Al4Co4NbTaTi2 (space group No. 8)
functional: mBEEF
density of states N(E) averaged over approximately EF ± 0.4 eV: 0.612 states/eV per atom

Co4Cu3 (space group No. 139), -2% axial strain in the [100] direction
functional: HSE06 hybrid DFT
remark: doubtful: the cells may be in different spin or electronic states, so their differences needn't come from the stated change
net magnetic moment μ: 1.1 μB per atom

Al2LaPd2 (space group No. 129), (001) biaxial strain, ε = +1%
functional: PET-OMAD-S (machine-learned potential)
lowest zone-centre optic mode frequency (negative when imaginary): 53.40 cm^-1

Rb2PbCd2Se4 (space group C2/m)
functional: DFT (PBEsol)
onset energy of strong light absorption (abs. coeff. 10/μm): 2.417 eV
reflectance at 589 nm: 28.86 %
refractive index at a wavelength of 589 nm: 3.307
extinction coefficient at 589 nm: 0.210
refractive index at a wavelength of 193 nm: 1.522
extinction coefficient at 193 nm: 1.913

Co2GeNi2Si (space group No. 99)
functional: DFT (PBEsol)
remark: without LO-TO splitting
highest-frequency Γ mode without LO–TO splitting: 442 cm^-1

C4F6 (space group No. 166), (0001) biaxial strain, ε = +2%
functional: HISS
calculated Eg^dir: 8.541 eV

Al3CuRh4 (space group No. 166)
functional: SG4
remark: doubtful: it includes the strain energy of another functional's geometry
heat of formation: -0.8 eV/atom

C28H14S2 (space group No. 2)
functional: r2SCAN+D3(BJ)
remark: doubtful: the cell isn't fully relaxed
V/N: 10 Å3/atom
experiment: volume = 10.58 Å³/atom (297 K, diffraction)

K2ZnS2 (space group Ibam)
functional: DFT (PBEsol)
average electron effective mass: 0.29 m_0

Al6MoO12 (space group No. 148)
functional: mBJ
remark: doubtful
mh* (harmonic average over directions): 3.378 m_0

CoNiAs (space group Pnma)
functional: TPSS
calculated electronic band gap: 0.0 eV

FePd7 (space group Fm-3m)
functional: DFT-LDA
density of states N(E) averaged over approximately EF ± 0.2 eV: 1.341 states/eV per atom
spin polarisation in the vicinity of the Fermi level: -26.93 %
GH: 74.22 GPa
VRH Young's modulus: 200.6 GPa
c11: 283.7 GPa
c12: 194.7 GPa

As2Ba2MnO2Zn2 (space group No. 139), (101)-layered antiferromagnetic order
functional: WC
density of states N(E) averaged over approximately EF ± 0.4 eV: 0.155 states/eV per atom
largest single-site spin moment (m_max): 4.162 μ_B

AsCHf2 (space group No. 194)
functional: TPSS
V/N: 16 Å3/atom

Ba2Lu2O5 (space group No. 46)
functional: DFT (PBEsol)
V/N: 17 Å3/atom

IrO8SSe (space group No. 8)
functional: MACE-MPA-0+D3(BJ) (machine-learned potential)
GH: 5.90 GPa
VRH Young's modulus: 15.27 GPa
Hill-averaged Poisson ratio: 0.293